According to vdW-DF, Ta2VSi6 (space group C222) (remark: doubtful: it includes the strain energy of another functional's geometry) has a formation energy from the elements of -0.2 eV/atom.
According to PBE, Ga3InS6 (space group R3, No. 146) has a volume of 20 A^3/atom.
According to revTPSS, a Mo dopant on a Nb site (MoNb) in C2HfNb (space group R-3m, No. 166) (substitution level 1/7) has an electronic density of states near the Fermi level (within about 0.4 eV) of 0.315 states/eV per atom.
At the SCAN level, a Te dopant on an I site (TeI) in potassium tetrafluoroiodate (KIF4) (space group Fmmm, No. 69) (substitution level 1/4) shows a net spin magnetization integrated over the cell of 1 μ_B and a max. atomic spin moment m_s of 0.472 μ_B.
At the PBEsol level, a (100)-oriented surface of zirconium titanate (ZrTiO4) (space group C2/m, No. 12) (thickness t = 6.1 Å) shows an E_vac − E_CBM of 4.0 eV.
At the WC level, a Cd dopant on a Na site (CdNa) in sodium iron arsenide (NaFeAs) (space group P4/nmm, No. 129) (substitution level 1/8) shows an electronic density of states near the Fermi level (within about 0.4 eV) of 0.687 states/eV per atom, a net spin magnetization integrated over the cell of 0.000 μ_B and a max. atomic spin moment m_s of 2.123 μ_B.
According to HSE06@PBE, LuRbSe2 (space group R-3m, No. 166) has a theoretical widest gap in the density of states around E_F of 2.907 eV and a theoretical electronic gap between occupied and empty levels of 2.907 eV.
According to r2SCAN+rVV10, a neutral vacancy on the Li sublattice (VLi) in wurtzite lithium bromide (36-atom supercell, Li-rich conditions) (remark: doubtful: it includes the strain energy of another functional's geometry) has an E_form of 4.9 eV.
At the PBEsol level, Li2O2Pd (space group Immm, No. 71) shows a volume of 10 A^3/atom. Measurements on it find a volume of 10.41 Å³/atom (diffraction).
According to LDA, a (11-20)-oriented surface of As2GaIn (space group P3m1, No. 156) (thickness t = 8.4 Å) (remark: doubtful: it includes the strain energy of another functional's geometry) has an E_surf of 0.6 J/m².
At the PET-OMat-S (machine-learned potential) level, Ni3Pd2 (space group C2/m, No. 12) shows a volume of 13 A^3/atom.
At the LDA level, a (001)-oriented surface of AsCd (space group Pbca, No. 61) (thickness t = 12.3 Å) shows an ionization potential (IP) of 4.7 eV.
At the r2SCAN level, neutral antisite P on the As sublattice (PAs) in AsPTa (space group C2/m, No. 12) (supercell of 36 atoms) (remark: doubtful: the result may have an error that comes from the set-up or the analysis) shows a mean radial shift ⟨Δr⟩ of the defect's first neighbours (negative if inward) of -0.012 Å.
According to PBEsol, SnPb2Se2Te (space group C2/m) has a cell parameter a of 7.516 Å, a unit-cell parameter b of 13.09 Å and a lattice parameter c of 4.336 Å.
At the PBEsol level, a (11-20)-oriented surface of α-germanium monotelluride (space group R3m, No. 160) (thickness t = 8.3 Å) shows an E_vac − E_CBM of 4.1 eV. In experiments on GeTe (R3m), the electron affinity is 4.2 eV (2e+20 carriers per cm³, from Al-Al2O3-GeTe junction, tunnelling).
At the PBE level, the (0001) surface of beta-Ge3N4 (space group P63/m) (6.2 Å film) (remark: doubtful: it includes the strain energy of another functional's geometry) shows an E_surf of 1.9 J/m².
According to SevenNet-l3i5+D3(BJ) (machine-learned potential), a (001)-oriented surface of zinc metaphosphate (ZnP2O6) (space group C2/c, No. 15) (thickness t = 4.7 Å) has an E_surf of 1.0 J/m².
According to PBE, a (110)-oriented surface of CoNiRu2 (space group Pmmm, No. 47) (thickness t = 4.2 Å) (remark: doubtful: it includes the strain energy of another functional's geometry) has an E_surf of 2.0 J/m².
According to PET-OMat-S (machine-learned potential), a neutral vacancy on the As sublattice (VAs) (site 2 of 2) in As3Ga4P (space group Pmm2, No. 25) (pure-element reservoirs, 32-atom supercell) has an E_form of 2.9 eV.
At the LDA level, a (001)-oriented surface of rocksalt zirconium monocarbide (thickness t = 14.0 Å) shows a theoretical energy band gap of 0.0 eV.
At the r2SCAN level, a (100)-oriented surface of AlGa4Sb5 (space group Imm2, No. 44) (thickness t = 8.8 Å) shows an ionization potential (IP) of 4.8 eV.
At the PBEsol level, a (010)-oriented surface of GeO4Ti (space group Cmmm, No. 65) (thickness t = 6.4 Å) shows an ionization potential (IP) of 7.9 eV.
At the vdW-DF-C09 level, an Ag dopant on a Sr site (AgSr) in cubic strontium fluoride (space group Fm-3m, No. 225) (substitution level 1/8) shows a net spin magnetization integrated over the cell of 1 μ_B and a max. atomic spin moment m_s of 0.555 μ_B.
According to HSEsol, a (001)-oriented surface of FeSi-type ruthenium monosilicide (space group P213, No. 198) (thickness t = 11.7 Å) (remark: doubtful: the k-mesh, or the interpolation on it, may be too coarse) has an E_vac − E_F of 4.9 eV.